First-principles data

monoclinic Ga₂HgO₄ (201) surface [C2/m, #12] by DFT (r2SCAN) => surface formation energy 0.71 J/m²
hexagonal distrontium germanide [P6̄2m, #189] by r²SCAN-L => V/N 33.5 Å³ per atom; vs experimental value: Sr2Ge (Pnma): volume 33.67 Å³/atom (diffraction)
orthorhombic AlBe₂CuS₄ [Pmn2₁, #31], P dopant on a S site by the study of a defect (r²SCAN, against HSE06's band edges) => mid-gap defect formation energy in the most favourable chemical-potential limit 0.73 eV
tetragonal AlO₆TaTi [P4₂nm, #102] by DFT (r2SCAN) => E_f -3.22 eV atom⁻¹
rhombohedral OsRe₅Zr₃ [R3̄, #148] by DFT (r2SCAN) => E_f -0.43 eV atom⁻¹
cubic Al₇Cu₂₄Ti [Fm3̄m, #225] by DFT (r2SCAN) => density 7.52 g cm⁻³, signed distance to the hull of all other phases (positive above) 47 meV per atom, atomisation energy per atom 4.00 eV atom⁻¹, D(EF) 0.38 per eV per atom
triclinic Ag₈Al₆F₃₂HfRh (101) surface [P1̄, #2] by DFT (r2SCAN) (remark: may be polar) => surface formation energy 0.51 J/m²
Ca2ErTaO6 [R3], (11-20) surface by band alignment (HSE06, as a correction to r²SCAN) (remark: a learned potential puts a cut that couldn't be used 0.35 J/m² lower; 4f levels left out) => conduction-band discontinuity ΔEC with respect to GaAs (HSE06 hybrid functional) 2.78 eV, HSE06 hole injection barrier from GaAs 2.25 eV, minimum carrier injection barrier from GaAs at the lowest-energy surface in HSE06 2.25 eV
cubic antiperovskite Ca₃OSn by hybrid DFT (HSE06) => calculated minimum direct energy gap 0.35 eV
cubic Ag₂Cl₄Hg [Fd3̄m, #227] by hybrid DFT (HSE06) => calculated energy band gap 2.18 eV
hexagonal CGe₃Mo₂Nb₃ (213̄0) surface [P6₃/mcm, #193] by DFT (r2SCAN) => surface formation energy 2.03 J/m²
monoclinic FGaH₂O₂ (101̄) surface [P2₁/c, #14] by DFT (r2SCAN) => surface formation energy 0.70 J/m²
monoclinic KSc₃₀Se₄₅ [C2/m, #12] by DFT (r2SCAN) => shear modulus G 13 GPa, Young's modulus 31 GPa
cubic Dy₅In₂Ir₂Lu₃ [F4̄3m, #216] by DFT (r2SCAN) => average formation energy E_f for a vacancy set 2.05 eV
cubic NZr₂ [Fd3̄m, #227] by DFT (r2SCAN) => density 6.69 g cm⁻³, signed distance to the hull of all other phases (positive above) 96 meV per atom, atomisation energy per atom 6.67 eV atom⁻¹, D(EF) 0.88 per eV per atom
α-cupric arsenate [P2₁/c, #14] by hybrid DFT (HSE06) => calculated energy band gap 3.79 eV
tetragonal KRh₂Sb₂ [I4/mmm, #139] by r²SCAN+rVV10 => E_f -0.52 eV atom⁻¹
PbZnIn4V6O24 [C2/m], element: O by r²SCAN+U => O vacancy formation energy E_vac at the surface -0.20 eV
trigonal S₈ThZr₃ [P3̄m1, #164] by r²SCAN+D4 => calculated minimum direct energy gap 1.68 eV
Rb5Mn2O8(O2)2 [C2/m] by DFT (r2SCAN) (remark: the magnetic order is undecided) => magnetization M 0.27 μ_B/atom
tetragonal La₅RhTe₄ [P4/nmm, #129] by r²SCAN+rVV10 => shear modulus G 26 GPa, Young's modulus 68 GPa
spinel zinc gallate (110) surface [Fd3̄m, #227] by DFT (r2SCAN) => surface formation energy 1.65 J/m²
tetragonal ILa₂NaSb₂SeTe (001) surface [P4/nmm, #129] by r²SCAN+rVV10 => vacuum work function 4.04 eV
Tl2TiO3 [Pnma] by r²SCAN+rVV10 => hydrogenic donor ionization energy ED 38.8 meV, hydrogenic donor radius 13.0 Å, static dielectric constant for point-charge screening 14.3